DFT-PBEsol run on Co2Pt (space group C2/m) finished: V/N = 12 Å^3/atom
DFT-PBEsol run on ordered MnP0.25Sb0.75 (space group Pm, monoclinic) finished: V/N = 16 Å^3/atom
rev-vdW-DF2 run on MnCoS2 (space group P-4m2) finished: V/N = 16 Å^3/atom
MACE-MPA-0 (machine-learned potential) run on rhombohedral CuScO2 finished: V/N = 13 Å^3/atom [measured: volume 12.75 Å³/atom (diffraction)]
DFT-PBEsol run on Ta3Mo (space group P4/nmm, tetragonal) finished: V/N = 17 Å^3/atom
DFT-PBEsol run on BaSrTiMnSe6 (space group P3m1, trigonal) finished: V/N = 24 Å^3/atom
MEAM (force field) run on Ag5Cu4 (space group P31m, trigonal) finished: V/N = 15 Å^3/atom
hybrid DFT (HSE06) run on GdY3Sc4O12 (space group Pm, monoclinic) finished: V/N = 12 Å^3/atom
DFT (r2SCAN) run on Cs6K4AgAuBi4 (space group C2/m, monoclinic) finished: V/N = 44 Å^3/atom
DFT (r2SCAN) run on Ca3Ga2Ge2 (space group Immm) finished: V/N = 24 Å^3/atom
r2SCAN+D3(BJ) run on InSbTe3 (space group P2/m, monoclinic) finished: V/N = 32 Å^3/atom
DFT-PBEsol run on CoPt5Ni6 (space group Immm, orthorhombic) finished: V/N = 12 Å^3/atom
SG4 run on CuNi5Sb2 (space group I4/mmm, tetragonal) finished: V/N = 13 Å^3/atom
N12 run on TaNi3Al2 (space group P4/mmm) finished: V/N = 12 Å^3/atom
SevenNet-l3i5 (machine-learned potential) run on RhCu2 (space group P-3m1) finished: V/N = 13 Å^3/atom
PET-OMAD-S (machine-learned potential) run on MgHf5N6 (space group C2/m, monoclinic) finished: V/N = 11 Å^3/atom
DFT (LDA) run on ordered NaCdAs0.5P0.5 (space group P-4m2, tetragonal) finished: V/N = 21 Å^3/atom
DFT (r2SCAN) run on alpha-quartz SiO2 (space group P3221, trigonal) finished: V/N = 13 Å^3/atom [measured: volume 12.56 Å³/atom (298 K, diffraction)]
PET-MAD-S 1.6 (machine-learned potential) run on ZrNb2MoN4 (space group P3m1, trigonal) finished: V/N = 11 Å^3/atom
DFT-PBEsol run on Mo2W2PdPt7 (space group Pmm2) finished: V/N = 15 Å^3/atom
PET-OMAD-S (machine-learned potential) run on Ag2ZnIn2S5 (space group Cm, monoclinic) finished: V/N = 23 Å^3/atom
DFT (r2SCAN) run on ordered Al0.75In0.25O (space group Amm2, orthorhombic) finished: V/N = 14 Å^3/atom
PET-OMAD-S (machine-learned potential) run on Zn2Cd4S5Se (space group P1, triclinic) finished: V/N = 23 Å^3/atom
rVV10 run on HfVS2Se2 (space group Cm, monoclinic) finished: V/N = 22 Å^3/atom